DFT results

Crystal  Space group  Case  Functional  Remark  Result  measured
L21 CrCo$_2$Si  -  Sn substitutional on Si, 1 in 8  PBE  doubtful: the average over energy may be far from the value at the Fermi level itself, and can even change the other way  spin polarisation of the electronic states near the Fermi level 78.18 %  -
corundum-type In$_2$O$_3$  -  (0001)-oriented surface, 4.9 Å film  HSE06@PBE  -  electron affinity (EA) 4.26 eV  In2O3 (Ia-3): electron affinity 4.5 eV
diamond-cubic Ge  Fd-3m  (111) surface, 13.1 Å film, hydrogen-capped  PBE  -  E$_{vac}$ − E$_{VBM}$ 3.93 eV  -
GaP  -  (1 1 0)-oriented surface, 9.7 Å film  PBE  -  surface formation energy 0.75 J m⁻²  surface energy 1.9 J/m² (zinc-blende, (110) face)
Co$_3$TiHf$_2$Ge$_2$Si  Pm  -  PBEsol  doubtful  net spin moment 0.04 μB/atom  -
ordered In$_{0.5}$Ga$_{0.5}$N  Pmc2$_1$  (0 1 0)-oriented surface, 17.5 Å film  PW91  -  E$_{vac}$ − E$_{VBM}$ 5.01 eV  -
hP12-WB$_2$  P6$_3$/mmc  P substitutional on B (site 1 of 3), 1 in 32  PBEsol  -  density of electronic states g(E) within roughly 0.4 eV on either side of the Fermi level 0.275 states/eV per atom  -
monoclinic ZrO$_2$  -  -  optB88-vdW  -  calculated E$_{gap}$ 3.65 eV  band gap 5.5 eV
HfZr2TiO8  I-42m  neutral Hf-on-Zr antisite, 24-atom cell, from the pure elements  RPBE  doubtful: it includes the strain energy of another functional's geometry  formation energy E$_f$ 0.02 eV  -
Mg6GaSb  Pmm2  -  r2SCAN  -  density of electronic states g(E) within roughly 0.4 eV on either side of the Fermi level 0.408 states/eV per atom  -
Be$_3$Cd$_2$Mg$_3$S$_8$  Cmm2  -  r2SCAN  -  CBM effective mass 0.28 m_e  -
Mg2Sn3Ge3O8  Pm  -  WC  -  hole effective mass (harmonic mean over directions) 1.673 m_e  -
1T-TiLiS$_2$  -  (10$\bar{1}$0)-oriented surface, 5.9 Å film  PBEsol  -  density of electronic states g(E) within roughly 0.2 eV on either side of the Fermi level 0.769 states/eV per atom  -
rutile CrO2  P42/mnm  (100) surface, 11.0 Å film  MACE-MPA-0 (machine-learned potential)  -  surface formation energy 0.86 J m⁻²  -
ordered MoS$_{1.25}$Te$_{0.75}$  P3m1  neutral Te-site vacancy (site 1 of 3), 36-atom cell, from the pure elements  LDA  doubtful: it includes the strain energy of another functional's geometry  formation energy E$_f$ 2.11 eV  -
CoRh  -  film with its surfaces parallel to the (100) planes, about 8 Å thick ({0001} on the underlying hexagonal axes), with Ni for the outermost Co  PBE  -  density of electronic states g(E) within roughly 0.2 eV on either side of the Fermi level 1.458 states/eV per atom; spin polarisation of the electronic states near the Fermi level -12.90 %; largest local spin magnetic moment μ$_{spin}$ 1.924 Bohr magnetons  -